Computed values

According to DFT-r2SCAN, Mg₂Ru₁₂P₇ [P6̄, hexagonal] has a volume of 14 Å³/atom. According to DFT-r2SCAN, Mg₂Ag₄Zn [Cmmm, orthorhombic] has a volume of 18 Å³/atom. At the DFT-r2SCAN level, Y₂ZrAg [P4/mmm, tetragonal] shows a volume of 26 Å³/atom. According to r2SCAN+rVV10, Pt2Bi3Te [P-3m1] has a volume of 26 Å³/atom. According to r2SCAN+U, SrMnO₂Cl [Cmcm, orthorhombic] has a volume of 18 Å³/atom. According to DFT-r2SCAN, Ca₂PtIn [P4/mmm, tetragonal] has a volume of 24 Å³/atom. According to r2SCAN+rVV10, YAuSnTe₃ [P2₁/m, monoclinic] has a volume of 30 Å³/atom. According to DFT-r2SCAN, Na₃ZnH₅ [I4/mcm, tetragonal] has a volume of 12 Å³/atom. According to DFT-r2SCAN, RaTi(AsO₄)₂ [C2/m, monoclinic] has a volume of 15 Å³/atom. At the DFT-r2SCAN level, Y₅Sc₄Mg [P2/m, monoclinic] shows a volume of 29 Å³/atom. At the r2SCAN+rVV10 level, Na₂TlAcBr₆ [R3, rhombohedral] shows a volume of 34 Å³/atom. According to DFT-r2SCAN, Yb₅Au₃ [I4/mcm, tetragonal] has a volume of 26 Å³/atom. Measurements on Yb5Au3 (I4/mcm) find a volume of 27.06 Å³/atom (diffraction). According to r2SCAN+rVV10, PtGe2Te2S2 [C2/m] has a volume of 24 Å³/atom. At the DFT-r2SCAN level, V₂IrSi₂ [P4/mbm, tetragonal] shows a volume of 14 Å³/atom. At the DFT-r2SCAN level, CaRh2RuO6 [R3] shows a volume of 11 Å³/atom. According to DFT-r2SCAN, MoAl [P4/nmm, tetragonal] has a volume of 15 Å³/atom.